Within PET-OMat-S (machine-learned potential), Zr$_2$ZnN (Cmcm) is found to have an atomic volume of 15.7 Å3/atom. Within PET-OMat-S (machine-learned potential), Hf$_2$Fe$_2$Ir$_2$AlGa (P-4m2) (1/1 superlattice) is found to have an atomic volume of 14.8 Å3/atom. LaYAs$_2$Te$_2$ (Pmc2$_1$) (1/1 superlattice) was studied in PBEsol, where its atomic volume equals 26.0 Å3/atom. Experiment gives NiB (Cmcm) a volume of 8.02 Å³/atom (diffraction). Within SCAN, CrB-type NiB is found to have an atomic volume of 7.8 Å3/atom. trigonal Sn2Zn2TeSSe2 (No. 156) (2 + 2 superlattice) was studied in rev-vdW-DF2, where its atomic volume equals 28.1 Å3/atom. Hf$_2$ZrTiC$_2$Si$_2$ (Pm) (1/1 superlattice) was studied in r²SCAN, where its atomic volume equals 14.7 Å3/atom. In the lab, CuAlBr4 (P-42c) shows a volume of 29.04 Å³/atom (293 K, diffraction). CuAlBr4 (I-4) was studied in HSE06, where its atomic volume equals 32.0 Å3/atom. Experimentally, CsSnI3 (Pnma) has a volume of 43.59 Å³/atom (300 K, diffraction). Within PBEsol, CsSnI$_3$ (R3m) (remark: doubtful: the k-mesh, or the interpolation on it, may be too coarse) is found to have an atomic volume of 46.8 Å3/atom.